Computed values

- Sc3InN4 (Pmmm), +4.5% shear strain between [100] and [010]: PBE (remark: without LO-TO splitting) highest Γ-point phonon frequency 578 1/cm
- AgIn (C2/m, monoclinic), -1.5% (001) biaxial strain: r2SCAN (remark: without LO-TO splitting) highest Γ-point phonon frequency 157 1/cm
- β-PbO2 (P42/mnm, tetragonal), uniaxial strain ε = -1% along [001]: SevenNet-l3i5 (machine-learned potential) (remark: without LO-TO splitting) highest Γ-point phonon frequency 560 1/cm; vs measured: unstrained PbO2 (P42/mnm): highest zone-centre phonon 653 cm⁻¹ (Raman)
- GdMn2AlAs (I4mm, tetragonal): SevenNet-0 (machine-learned potential) (remark: without LO-TO splitting) highest Γ-point phonon frequency 345 1/cm
- LaHg2 (P6/mmm, hexagonal): r2SCAN (remark: without LO-TO splitting) highest Γ-point phonon frequency 118 1/cm
- Pb3SnO (Pm-3m, cubic): SevenNet-l3i5 (machine-learned potential) (remark: without LO-TO splitting) highest Γ-point phonon frequency 51 1/cm
- fluorite-type PtAl2 (Fm-3m, cubic), -1% (001) biaxial strain: RPBE (remark: without LO-TO splitting) highest Γ-point phonon frequency 289 1/cm
- Hg2CuSn (Fm-3m, cubic): PBE (remark: without LO-TO splitting) highest Γ-point phonon frequency 80 1/cm
- ordered Sn0.25Si0.75O2 (R3m, rhombohedral): rigid-ion Morse (force field) (remark: without LO-TO splitting) highest Γ-point phonon frequency 1134 1/cm
- RhAl2 (P4/mmm, tetragonal): PBEsol (remark: without LO-TO splitting) highest Γ-point phonon frequency 368 1/cm
- InGaAlP3 (P3m1), -2.25% uniaxial strain along [1-100]: GFN1-xTB (tight binding) (remark: without LO-TO splitting) highest Γ-point phonon frequency 391 1/cm
- NaLiSb2Se4 (Cm, monoclinic): PET-OMat-S (machine-learned potential) (remark: without LO-TO splitting) highest Γ-point phonon frequency 253 1/cm